- PtAg (space group P-6m2): DFT (PBE) formation energy -0.03 eV/atom
- AlBN2 (space group P-4m2), +2% biaxial strain in the (100) plane, other dimensions held: DFT (PBEsol) mean electron effective mass 0.42 m_e
- RuMoN2 (space group P-3m1): DFT (r2SCAN) (remark: doubtful: it includes the strain energy of another functional's geometry) energy relative to the Cmc21 order 36.23 meV/atom
- La2ScAlO6 (space group R-3), +1% uniaxial strain along [1-100]: PET-OMat-S (machine-learned potential) volume 12.4 Å³/atom
- Mg2FeRhNi4C2 (space group I4/mmm): PET-OMat-S (machine-learned potential) shear modulus (Hill average) 81.82 GPa, Young's modulus (Hill average) 212.7 GPa, elastic constant C11 259.0 GPa, elastic constant C12 157.0 GPa, elastic constant C13 96.79 GPa, elastic constant C33 379.9 GPa
- zinc-blende GaP (space group F-43m): DFT (r2SCAN) volume 20.6 Å³/atom; vs observed: volume 20.24 Å³/atom (diffraction)
- Cd3MgO4 (space group Pmm2), at 10 GPa: r2SCAN+rVV10 theoretical smallest direct gap 1.886 eV
- H2TiTeO6 (space group R-3), on the lattice of H2HfTeO6: DFT (r2SCAN) mean distance to the nearest neighbour 1.583 Å, mean distance from the Ti site to its 6 nearest neighbours 2.014 Å